DFT results

- Ir4Fe (I4/m): DFT-r2SCAN volume per atom 14 A^3/atom
- FeCo3Ge (Cmcm): DFT-r2SCAN volume per atom 11 A^3/atom
- AlCuTa (Amm2): DFT-r2SCAN volume per atom 14 A^3/atom
- PdSeI (P42/mmc): r2SCAN+rVV10 volume per atom 26 A^3/atom
- ZrTl2Se3 (P21/m): DFT-r2SCAN volume per atom 29 A^3/atom
- OsYSr2O6 (P21/c): DFT-r2SCAN volume per atom 14 A^3/atom
- V4InTe8 (C2/m): r2SCAN+rVV10 volume per atom 27 A^3/atom
- CsK2Au3Sb2 (R-3m): r2SCAN+rVV10 volume per atom 31 A^3/atom
- Nb3GaO9 (C2/c): DFT-r2SCAN volume per atom 16 A^3/atom
- Sr3Si2As4 (C2/c): r2SCAN+rVV10 volume per atom 27 A^3/atom; vs experimental value: volume 26.78 Å³/atom (diffraction)
- AlNb2B6 (P6/mmm): DFT-r2SCAN volume per atom 9 A^3/atom
- GaPdSr2 (R3m): r2SCAN+rVV10 volume per atom 33 A^3/atom
- IrSb2 (P21/c): DFT-r2SCAN volume per atom 22 A^3/atom
- Ti2Ca2BaH14 (I4/mmm): DFT-r2SCAN volume per atom 10 A^3/atom
- Nb4Ba3O12 (Im-3m): DFT-r2SCAN volume per atom 14 A^3/atom
- CdZnSi2As4 (I-4): r2SCAN+rVV10 volume per atom 22 A^3/atom
- BeGeAs2 (I-42d): r2SCAN+rVV10 volume per atom 20 A^3/atom
- BaZnC2O6 (R3): r2SCAN+rVV10 volume per atom 12 A^3/atom
- V3Te2 (I4/mmm): r2SCAN+rVV10 volume per atom 20 A^3/atom
- Cu2AgPS4 (Pmn21): DFT-r2SCAN volume per atom 18 A^3/atom
- BaVOF4 (Fdd2): r2SCAN+U volume per atom 14 A^3/atom; vs experimental value: volume 14.40 Å³/atom (diffraction)
- PdFeCa2O6 (P21/c): DFT-r2SCAN volume per atom 11 A^3/atom
- HgCuTe2 (I-42d): DFT-r2SCAN volume per atom 30 A^3/atom
- Sr3Mn2O7 (I4/mmm): DFT-r2SCAN volume per atom 12 A^3/atom
- Cu2Sb-type AlMnGe (P4/nmm): DFT-r2SCAN volume per atom 15 A^3/atom; vs experimental value: volume 15.15 Å³/atom (diffraction)
- Fe4Cu3GdO12 (Im-3): r2SCAN+U volume per atom 10 A^3/atom; vs experimental value: volume 10.01 Å³/atom (100 K, diffraction)
- ErSi (Cmcm): DFT-r2SCAN volume per atom 21 A^3/atom; vs experimental value: volume 20.52 Å³/atom (diffraction)
- MgCoZn (P4122): DFT-r2SCAN volume per atom 15 A^3/atom
- Ga12IrSc4 (Im-3m): DFT-r2SCAN volume per atom 17 A^3/atom
- Zr3S4 (Amm2): DFT-r2SCAN volume per atom 20 A^3/atom
- NiSeO3 (Pnma): r2SCAN+U+rVV10 volume per atom 11 A^3/atom
- Ga2VTi3N2 (P3m1): DFT-r2SCAN volume per atom 13 A^3/atom